monoclinic NbLuO<sub>4</sub> (001) surface in C2/m, slab thickness = 20.2 Å | DFT-r2SCAN | calculated smallest direct gap: 3.813 eV
Sr2ZnPAs in Cmc21 | HISS | calculated smallest direct gap: 1.624 eV | hole mass (harmonic mean over directions): 0.367 m_e
IrYCa, film, in (110) orientation,, ca. 7 Å thick | DFT (LDA) (remark: doubtful: the gap is so narrow that the bands may be crossed or inverted) | calculated smallest direct gap: 0.112 eV
ZrSnS4 in Pmn21, sheet, 2 layers | HLE17 | calculated smallest direct gap: 1.124 eV
tetragonal BiGaNi<sub>2</sub>Hf<sub>2</sub> in I-42d | DFT-PBEsol | calculated smallest direct gap: 0.376 eV
orthorhombic TlRb<sub>2</sub>Br<sub>3</sub> (010) surface in Immm, slab thickness = 10.1 Å | HSE12 | calculated smallest direct gap: 5.081 eV
MgCdSeTe in Cc | DFT (LDA) | calculated smallest direct gap: 1.146 eV
tetragonal Zn<sub>2</sub>Hg<sub>2</sub>MgTe<sub>5</sub> (100) surface in I-4m2, slab thickness = 4.5 Å | DFT-PBEsol | calculated smallest direct gap: 1.484 eV
rhombohedral NiSrF<sub>6</sub> (11-20) surface in R-3m, slab thickness = 3.6 Å | DFT-r2SCAN | calculated smallest direct gap: 2.220 eV
Pb₃SSeTe (100) surface in #12, 13.0 Å film | DFT-r2SCAN | calculated smallest direct gap: 1.020 eV
thenardite-type Cd<sub>2</sub>SiO<sub>4</sub> (001) surface, slab thickness = 8.9 Å | DFT-r2SCAN | calculated smallest direct gap: 1.825 eV
CaSnF6 in Fm-3m, (001) surface, 4.2 Å film | DFT-PBEsol | calculated smallest direct gap: 5.552 eV
monoclinic Ga<sub>2</sub>In<sub>2</sub>S<sub>5</sub>Se (100) surface in C2, slab thickness = 4.6 Å | DFT-HSE06 | calculated smallest direct gap: 1.708 eV
monoclinic PtSn<sub>2</sub>S<sub>6</sub> in C2/m, atomically thin sheet, 2 layers thick | r2SCAN+rVV10 | calculated smallest direct gap: 1.970 eV
cubic NiFr<sub>2</sub>Cl<sub>6</sub> (110) surface in Fm-3m, slab thickness = 7.3 Å | HISS+SOC | calculated smallest direct gap: 2.712 eV
monoclinic AlCdAgTe<sub>3</sub> in Cm | vdW-DF2 | calculated smallest direct gap: 0.333 eV
ScRbO<sub>2</sub>, film, in (110) orientation,, ~10 Å thick, indexed on the ordered crystal's axes, outermost Rb replaced by K | DFT-HSE06 | calculated smallest direct gap: 4.063 eV
orthorhombic BeCsBr<sub>3</sub> (010) surface in Cmc2<sub>1</sub>, slab thickness = 21.4 Å | TM (remark: doubtful: the cells may differ in a second way, such as a distortion that only some of them made, so their differences needn't come from the stated change) | calculated smallest direct gap: 4.629 eV
famatinite-type In<sub>0.25</sub>Ga<sub>0.75</sub>N (100) surface, slab thickness = 6.9 Å | HISS | calculated smallest direct gap: 1.245 eV; vs observed: In0.25Ga0.75N (alloy, P63mc): band gap = 2.55 eV (film, 105 nm, 295 K, optical transmission)
orthorhombic RbFr<sub>4</sub>Br<sub>5</sub> (001) surface in Immm, slab thickness = 12.8 Å | DFT-HSE06 | calculated smallest direct gap: 4.454 eV
rhombohedral KNCO in R3m | r2SCAN+rVV10 | calculated smallest direct gap: 5.036 eV
RbAgHgTe2 in C2/m, (100) surface, 6.9 Å film | DFT-HSE06 | calculated smallest direct gap: 1.505 eV
tetragonal Pb<sub>5</sub>SSe<sub>2</sub>Te<sub>2</sub> (100) surface in I4mm, slab thickness = 9.3 Å | DFT (LDA) | calculated smallest direct gap: 0.693 eV
trigonal BeBaPH (11-20) surface in P3m1, slab thickness = 17.9 Å | vdW-DF3-opt1 | calculated smallest direct gap: 1.729 eV
tetragonal PbIn<sub>2</sub>F<sub>4</sub> in I4/mmm, atomically thin sheet, 1 monolayer | HISS+SOC | calculated smallest direct gap: 3.557 eV
tetragonal CdS in P4<sub>2</sub>/mnm | DFT (LDA) | calculated smallest direct gap: 0.973 eV; vs observed: CdS (P63mc): band gap = 2.42 eV (bulk)
BaCeN2 in P63/mmc, (11-20) surface, 7.3 Å film | HISS | calculated smallest direct gap: 1.534 eV
CuGa2AsSe2 in Cmc21, (010) surface, 10.3 Å film | DFT-HSE06 | calculated smallest direct gap: 1.638 eV
GaN, film, in (110) orientation,, approximately 8 Å thick, with Sc on the outermost Ga sites | DFT-HSE06 | calculated smallest direct gap: 1.544 eV
anticotunnite Li<sub>2</sub>O (001) surface, slab thickness = 14.6 Å | rev-vdW-DF2 | calculated smallest direct gap: 2.622 eV
CdHg2Zn2Se5 in R3m, (11-20) surface, 6.3 Å film | DFT-HSE06 | calculated smallest direct gap: 2.027 eV
tetragonal Zn<sub>3</sub>Be<sub>2</sub>SSe<sub>4</sub> (100) surface in I-4m2, slab thickness = 7.6 Å | HISS | calculated smallest direct gap: 3.619 eV